DFT results

## rutile VO₂, (001) facet, 4.1 Å thick
DFT-PBEsol results
average DOS within approximately ±0.2 eV of the Fermi level: 0.611 states/eV per atom

## ordered PbSe₀.₅Te₀.₅ (R3̄m)
DFT-PBEsol results
calculated largest gap near E_F: 0.388 eV
calculated energy of the lowest unoccupied state relative to the highest occupied state: 0.388 eV
measured: PbSe0.5Te0.5 (alloy, Fm-3m): band gap 0.3 eV (300 K, optical gap)

## SnC3Si8 (Cm)
PET-OMAD-S (machine-learned potential) results
formation energy from the elements: 0.1 eV/atom

## ordered Ta₀.₈Nb₀.₂C, slab model of the (100) surface, approx. thickness: 9 Å, orientation: {211} (parent cubic basis), substitution: Hf for outermost Ta
DFT-PBEsol results
WF: 3.4 eV

## Cd₃SSeTe (Imm2), (010) facet, 8.8 Å thick
HSE06@PBE results
calculated direct band gap: 1.845 eV

## Na₂H₈AsPO₁₀ (Pm)
SCAN results
remark: doubtful
orientationally averaged effective hole mass (harmonic average): 9.038 m_0

## ordered Mg₀.₂Cd₀.₈Se₀.₆Te₀.₄ (R3m), (112̄0) facet, 8.8 Å thick
DFT-PBEsol results
specific surface energy: 0.3 J m-2

## CaCu5-type LaCu5 (P6/mmm), Hf substituting for La, 16.7% Hf
rev-vdW-DF2 results
average DOS within approximately ±0.4 eV of the Fermi level: 0.591 states/eV per atom

## SiSe2 (Fdd2)
DFT (LDA) results
V/N: 26 Å³/atom
measured: SiSe2 (Ibam): volume 28.25 Å³/atom (diffraction)

## KCsTe₃ (Cmc2₁), (110) facet, 20.8 Å thick
PW91 results
IP: 4.2 eV

## TlSbPF (R3m), Ge substitutional on Sb, sublattice concentration 1/7
DFT (LDA) results
remark: doubtful
net spin magnetic moment per cell: 0.375 Bohr magnetons
largest on-site spin moment: 0.088 Bohr magnetons

## Ti2Co2SbAs (P-4m2)
DFT-PBE results
volumetric mass density: 7.149 g/cm³
mean nearest-neighbour distance: 2.481 Å
average distance from Sb to its 4 nearest neighbors: 2.527 Å
average distance from As to its 4 nearest neighbors: 2.458 Å